When tungsten(IV) telluride (WTe<sub>2</sub>) [R3m, No. 160] is calculated with DFT-LDA, the elastic constant C33 is 59.71 GPa and the elastic constant C44 is 23.65 GPa.
When GaAlAs2 [P3m1] is calculated with r2SCAN+D4, the elastic constant C33 is 173.0 GPa, the elastic constant C44 is 35.87 GPa, the Poisson's ratio (Hill average) is 0.255, the Vickers hardness (empirical estimate) is 6.822 GPa, the longitudinal speed of sound in a polycrystal is 5.501 km/s and the transverse speed of sound in a polycrystal is 3.157 km/s.
When BaSrZr<sub>2</sub>O<sub>6</sub> [P4/mmm, No. 123] is calculated with GGA-PBE, the elastic constant C33 is 301.6 GPa, the elastic constant C44 is 78.26 GPa, the Poisson's ratio (Hill average) is 0.249, the longitudinal speed of sound in a polycrystal is 6.946 km/s, the transverse speed of sound in a polycrystal is 4.013 km/s and the elastic Debye temperature is 540.7 K.
When CdAs2O6 [P-31m] (on the lattice of MnAs2O6) is calculated with GGA-PBE, the elastic constant C33 is 203.5 GPa, the elastic constant C44 is 56.40 GPa, the Poisson's ratio (Hill average) is 0.316, the longitudinal speed of sound in a polycrystal is 6.730 km/s, the transverse speed of sound in a polycrystal is 3.489 km/s and the elastic Debye temperature is 524.8 K.
When r-boron nitride [R3m, No. 160] is calculated with r2SCAN+rVV10, the elastic constant C33 is 37.93 GPa, the elastic constant C44 is 6.70 GPa and the Poisson's ratio (Hill average) is 0.217. When BN (cubic, F-43m) is measured, the Poisson's ratio is 0.15.
When hexagonal GaTe [P63/mmc] is calculated with DFT-LDA, the elastic constant C33 is 32.67 GPa, the elastic constant C44 is 9.45 GPa and the Poisson's ratio (Hill average) is 0.244.
When CsRbCl<sub>2</sub> [P4/mmm, No. 123] is calculated with GGA-PBEsol, the elastic constant C33 is 40.61 GPa, the elastic constant C44 is 8.91 GPa, the Poisson's ratio (Hill average) is 0.257, the longitudinal speed of sound in a polycrystal is 3.014 km/s, the transverse speed of sound in a polycrystal is 1.723 km/s and the elastic Debye temperature is 180.0 K.
When Mg<sub>5</sub>ZnO<sub>6</sub> [P4/mmm, No. 123] is calculated with PBE+U+D3(BJ), the elastic constant C33 is 293.2 GPa and the elastic constant C44 is 133.0 GPa.
When CaMg2N2 [P-3m1] is calculated with r²SCAN, the elastic constant C33 is 193.3 GPa, the elastic constant C44 is 97.84 GPa, the Poisson's ratio (Hill average) is 0.201, the longitudinal speed of sound in a polycrystal is 8.686 km/s, the transverse speed of sound in a polycrystal is 5.313 km/s and the elastic Debye temperature is 741.3 K.
When Cs3Cl2Br [P-6m2] is calculated with GGA-PBE, the elastic constant C33 is 24.67 GPa and the elastic constant C44 is 5.79 GPa.
When Tl<sub>2</sub>LiInCl<sub>6</sub> [P4/mmm, No. 123] is calculated with GGA-PBEsol, the elastic constant C33 is 36.82 GPa, the elastic constant C44 is 5.40 GPa and the hole mass (harmonic mean over directions) is 1.065 m_e.
We ran rev-vdW-DF2 on WMoTe<sub>4</sub> [P-6m2, No. 187] and found that its elastic constant C33 is 46.24 GPa, its elastic constant C44 is 21.18 GPa and its Poisson's ratio (Hill average) is 0.181.
When Ga2SeS [P-6m2] is calculated with r2SCAN+D4, the elastic constant C33 is 33.36 GPa, the elastic constant C44 is 8.67 GPa and the Poisson's ratio (Hill average) is 0.241.
We ran GGA-PBE on wurtzite lithium bromide and found that its elastic constant C33 is 30.26 GPa, its elastic constant C44 is 6.68 GPa, its Poisson's ratio (Hill average) is 0.340, its longitudinal speed of sound in a polycrystal is 3.198 km/s, its transverse speed of sound in a polycrystal is 1.576 km/s and its elastic Debye temperature is 178.6 K. When LiBr (Fm-3m) is measured, the Poisson's ratio is 0.256 (298 K, isotropic value quoted from compiled elastic data). When LiBr (rock salt, Fm-3m) is measured, the longitudinal speed of sound is 3.613 km/s (300 K, Hill average of single-crystal elastic constants, ultrasonic pulse) and the transverse speed of sound is 2.059 km/s (300 K, Hill average of single-crystal elastic constants, ultrasonic pulse). When LiBr (rocksalt, Fm-3m) is measured, the Debye temperature is 274 K (calorimetric, low-temperature limit).
When CdZnS<sub>2</sub> [P-4m2, No. 115] is calculated with r²SCAN, the elastic constant C33 is 93.60 GPa, the elastic constant C44 is 34.30 GPa, the Poisson's ratio (Hill average) is 0.341, the longitudinal speed of sound in a polycrystal is 4.761 km/s, the transverse speed of sound in a polycrystal is 2.340 km/s and the elastic Debye temperature is 278.2 K.
We ran GGA-PBEsol on PbSi<sub>2</sub>C<sub>3</sub> [P6<sub>3</sub>mc, No. 186] and found that its elastic constant C33 is 421.6 GPa, its elastic constant C44 is 88.22 GPa, its Poisson's ratio (Hill average) is 0.219, its longitudinal speed of sound in a polycrystal is 7.015 km/s, its transverse speed of sound in a polycrystal is 4.208 km/s and its elastic Debye temperature is 594.3 K.
When PbAl<sub>2</sub>SnO<sub>6</sub> [P4/mmm, No. 123] is calculated with GGA-PBE, the elastic constant C33 is 290.6 GPa and the elastic constant C44 is 4.90 GPa.
We ran GGA-PBEsol on GaAl2Sb3 [P3m1] and found that its elastic constant C33 is 103.9 GPa, its elastic constant C44 is 26.10 GPa, its Poisson's ratio (Hill average) is 0.266, its Vickers hardness (empirical estimate) is 4.468 GPa, its longitudinal speed of sound in a polycrystal is 4.465 km/s and its transverse speed of sound in a polycrystal is 2.522 km/s.
We ran GFN1-xTB (tight binding) on ZrWSSe<sub>3</sub> [P3m1, No. 156] and found that its elastic constant C33 is 71.06 GPa, its elastic constant C44 is 7.11 GPa and its Poisson's ratio (Hill average) is 0.318.
When GeSnO<sub>2</sub> [P4mm, No. 99] is calculated with rev-vdW-DF2, the elastic constant C33 is 40.35 GPa, the elastic constant C44 is 26.75 GPa and the Poisson's ratio (Hill average) is 0.272.
When Zn2SSe [P-4m2] is calculated with PBE+D4, the elastic constant C33 is 95.26 GPa, the elastic constant C44 is 41.25 GPa, the Poisson's ratio (Hill average) is 0.313, the longitudinal speed of sound in a polycrystal is 4.820 km/s, the transverse speed of sound in a polycrystal is 2.516 km/s and the elastic Debye temperature is 302.9 K.
We ran r²SCAN on AlB2-type hafnium diboride and found that its elastic constant C33 is 474.5 GPa, its elastic constant C44 is 275.2 GPa, its Poisson's ratio (Hill average) is 0.129, its longitudinal speed of sound in a polycrystal is 7.342 km/s, its transverse speed of sound in a polycrystal is 4.791 km/s and its elastic Debye temperature is 729.2 K. Measurements on it find a Poisson's ratio of 0.12 (298 K) and a Debye temperature of 499 K (calorimetric, low-temperature heat capacity).
We ran rev-vdW-DF2 on TaWS<sub>4</sub> [P-6m2, No. 187] and found that its elastic constant C33 is 59.14 GPa and its elastic constant C44 is 12.04 GPa.
We ran DFT-LDA on SnSi<sub>5</sub> [I-4m2, No. 119] and found that its elastic constant C33 is 142.2 GPa and its elastic constant C44 is 66.83 GPa.
We ran GGA-PBEsol on θ-Ga<sub>2</sub>Cu [P4/mmm, No. 123] and found that its elastic constant C33 is 111.8 GPa and its elastic constant C44 is 36.40 GPa.
We ran PBE+D3(BJ) on Y2Te2S [R-3m] and found that its elastic constant C33 is 53.08 GPa, its elastic constant C44 is 16.29 GPa, its Poisson's ratio (Hill average) is 0.218, its longitudinal speed of sound in a polycrystal is 3.390 km/s, its transverse speed of sound in a polycrystal is 2.035 km/s and its elastic Debye temperature is 218.5 K.
When wurtzite gallium monoarsenide is calculated with DFT-LDA, the elastic constant C33 is 165.4 GPa and the elastic constant C44 is 36.50 GPa.
We ran r²SCAN on Sr<sub>3</sub>Ga<sub>3</sub>Si<sub>2</sub>TaO<sub>14</sub> [P321, No. 150] and found that its elastic constant C33 is 201.6 GPa, its elastic constant C44 is 55.37 GPa, its Poisson's ratio (Hill average) is 0.293, its longitudinal speed of sound in a polycrystal is 5.824 km/s, its transverse speed of sound in a polycrystal is 3.151 km/s and its elastic Debye temperature is 443.1 K.
We ran vdW-DF-cx on RbAu<sub>3</sub>Se<sub>2</sub> [P-3m1, No. 164] (remark: doubtful: it relaxed to a cell whose proportions differ from the given one's by over 8%) and found that its elastic constant C33 is 30.10 GPa, its elastic constant C44 is 20.16 GPa, its Poisson's ratio (Hill average) is 0.286, its longitudinal speed of sound in a polycrystal is 2.252 km/s, its transverse speed of sound in a polycrystal is 1.233 km/s and its elastic Debye temperature is 136.3 K.
We ran PBE+D3 on InGaS<sub>2</sub> [R3m, No. 160] and found that its elastic constant C33 is 37.58 GPa, its elastic constant C44 is 12.99 GPa and its Poisson's ratio (Hill average) is 0.236.
We ran GGA-PBE on Pd<sub>8</sub>PI [P-4, No. 81] and found that its elastic constant C33 is 138.3 GPa and its elastic constant C44 is 35.41 GPa.
We ran GGA-PBE on Pb<sub>4</sub>MgSnTe<sub>6</sub> [P-3m1, No. 164] (lattice parameters set to Pb<sub>4</sub>CdSnTe<sub>6</sub> values) and found that its elastic constant C33 is 59.03 GPa and its elastic constant C44 is 30.28 GPa.